Q: What does PBE+U give for Co2Fe3AlO8 (space group R3m)?
A: The mean atomic volume is 10.8 Å³ per atom.

Task: estimate the r²SCAN result for Ta3Co3B2P (space group P-6).
Answer: mean atomic volume 11.5 Å³ per atom

Task: estimate the r²SCAN result for Na2Ga2As2O (space group R3m).
Answer: mean atomic volume 19.6 Å³ per atom

Task: estimate the r²SCAN result for double perovskite Ca2CrWO6.
Answer: mean atomic volume 11.3 Å³ per atom

Q: What does r2SCAN+U give for Sr2CoRuO6 (space group C2/m)?
A: The mean atomic volume is 12.3 Å³ per atom.

Task: estimate the r²SCAN result for Ra2GdBiO6 (space group P63mc).
Answer: mean atomic volume 18.2 Å³ per atom

Task: estimate the r2SCANh result for AgP2 (space group P21/c).
Answer: mean atomic volume 18.9 Å³ per atom
As measured, it has a volume of 18.76 Å³/atom (diffraction).

Task: estimate the r2SCAN+rVV10 result for CaLa2PtO6 (space group P21/c).
Answer: mean atomic volume 13.7 Å³ per atom